DFT results

When Pb4Mg4S7Se (space group Cm) is calculated with HSE06@PBE, the calculated electronic band gap is 1.9 eV.

When HfZr2TiN4 (space group No. 25) (Pmm2-type order, 62% pairs of dissimilar atoms) is calculated with PBE, the electronic DOS in a window of about ±0.4 eV centered on the Fermi energy is 0.305 states/eV per atom.

We ran PET-OMat-S (machine-learned potential) on WTeMo2O12 (space group No. 75) ((100) biaxial strain, ε_∥ = -2.25%, ε_⊥ = 0) and found that its E_strain is 13.60 meV atom⁻¹ and its mean in-plane normal stress in the tension-positive convention is -7.575 GPa.

When WRuN2 (space group No. 156) is calculated with PBEsol, the elastic stiffness coefficient c33 is 616.4 GPa and the elastic stiffness coefficient c44 is 58.17 GPa.

We ran LDA on Sc2GaAlO6 (space group No. 187) (remark: doubtful: it includes the strain energy of another functional's geometry) and found that its formation energy per atom is -3.3 eV per atom.

When Ga2AlN3 (space group No. 119) is calculated with PBE, the atomic volume is 11 Å^3/atom.

When HfZrCN (space group No. 10) (P2/m-type order, 67% pairs of dissimilar atoms) is calculated with PW91, the electronic DOS in a window of about ±0.4 eV centered on the Fermi energy is 0.240 states/eV per atom.

We ran PBEsol on CsCd4P3 (space group No. 166) and found that its compression modulus is 45 GPa.

In experiments on unstrained SiC (3C (zinc blende), F-43m), the highest zone-centre phonon is 797.5 cm⁻¹ (292 K, FTIR reflectance). We ran MACE-MPA-0 (machine-learned potential) on 3C-silicon carbide ((001) biaxial strain, ε_∥ = +1.5%, ε_⊥ = 0) (remark: without LO-TO splitting) and found that its maximum zone-center phonon frequency (no LO-TO splitting) is 721 cm⁻¹.

When B2NP (space group No. 187) is calculated with HSE06@PBE, the calculated electronic band gap is 0.7 eV.

When Sr2NbPbO6 (space group No. 123) is calculated with PBE, the electronic DOS in a window of about ±0.2 eV centered on the Fermi energy is 0.086 states/eV per atom.

We ran PBE0 on MgZn2SSe2 (space group P3m1) and found that its calculated electronic band gap is 3.5 eV.

Experiment gives unstrained RuSi (P213) a band gap of 0.31 eV (activated resistivity). We ran HSE06 on FeSi-type ruthenium monosilicide (space group No. 198) ((001) biaxial strain, ε_∥ = +3%, ε_⊥ = 0) (remark: doubtful: the step to a band edge, which was taken from another method's bands, may not hold here) and found that its calculated electronic band gap is 0.5 eV.

We ran LDA on AlB3P4 (space group No. 44) (remark: doubtful) and found that its electronic DOS in a window of about ±0.2 eV centered on the Fermi energy is 0.043 states/eV per atom.

When Mn2OS (space group R-3m) (spins ferromagnetic) is calculated with r²SCAN, the total magnetic moment per atom is 2.3 Bohr magnetons per atom.

When HfTa2NbO8 (space group No. 44) (uniaxial [010] strain of -3%) is calculated with rSCAN, the calculated electronic band gap is 0.0 eV.